ordered In0.2Ga0.8N [R3m], -3% biaxial strain parallel to (0001)
functional: PET-OMat-S (machine-learned potential)
energy relative to the unstrained cell: 26.12 meV/atom
mean in-plane stress, positive in tension: -11.62 GPa

Mg10GeBi [C2], at 1.5 GPa
functional: PBEsol
density of states within about 0.4 eV of the Fermi level: 0.423 states/eV per atom

Li2NbTaO6 [R3]
functional: LDA
calculated band gap: 4.2 eV

VMnFe4 [P-6m2]
functional: rev-vdW-DF2
remark: doubtful: the average over energy may be far from the value at the Fermi level itself, and can even change the other way
density of states within about 0.4 eV of the Fermi level: 1.421 states/eV per atom
spin polarisation near the Fermi level: 0.57 %

W2ReO9 [P-3m1]
functional: r2SCAN+rVV10
density of states within about 0.4 eV of the Fermi level: 0.144 states/eV per atom

CoPd [P-6m2]
functional: revTPSS
density of states within about 0.2 eV of the Fermi level: 0.948 states/eV per atom
mean Fermi velocity: 3.580 10⁵ m/s
spin polarisation near the Fermi level: -72.22 %
largest spin moment on one atom: 1.934 μB
observed: CoPd (phase not stated): ordered moment = 2 μB (for Co, neutron diffraction)

chalcopyrite LiInTe2 [I-42d]
functional: PBE+D3
hole mass (harmonic mean over directions): 0.354 m_e
shear modulus (Hill average): 13.25 GPa
Young's modulus (Hill average): 34.97 GPa
elastic constant C11: 42.27 GPa
elastic constant C12: 25.57 GPa

FeCoPt [Imm2], +2% uniaxial strain along [010], other dimensions held
functional: PBEsol
net magnetic moment: 1.6 μB/atom

GeBi2Se2Te2, ultrathin sheet, uniaxially strained in-plane by -1%, normal to a shortest lattice vector
functional: optB88-vdW
remark: doubtful: the gap is so narrow that the bands may be crossed or inverted
calculated smallest direct gap: 0.275 eV

Nb2CSi [R-3m]
functional: PBE
formation energy: -0.5 eV/atom

otavite (CdCO3) [R-3c], +1.5% biaxial strain parallel to (10-10)
functional: PBE
hole mass (harmonic mean over directions): 1.752 m_e
energy relative to the unstrained cell: 1.732 meV/atom
mean in-plane stress, positive in tension: 1.748 GPa

AgCu3Au2Sn2 [Amm2], on the lattice of AgCu3Ni2Sn2
functional: PBEsol
density of states within about 0.2 eV of the Fermi level: 0.251 states/eV per atom

Li16Nb2N8O [R-3]
functional: PBE
calculated smallest direct gap: 3.543 eV

ZnV2O6 [C2]
functional: PBE+D2
calculated band gap: 2.6 eV
observed: optical gap = 2.09 eV (from a Tauc plot for an indirect gap, at an unstated temperature, by diffuse reflectance, on a powder)

wurtzite CdTe [P63mc], +1% uniaxial strain along [1-100], other dimensions held
functional: LDA
mean electron effective mass: 0.05 m_e
observed: unstrained CdTe (F-43m): electron mass = 0.1 m_e (298 K)

Ba2TiRuO6 [Fm-3m]
functional: PBE
density of states within about 0.2 eV of the Fermi level: 0.246 states/eV per atom
spin polarisation near the Fermi level: -85.81 %
largest spin moment on one atom: 1.348 μB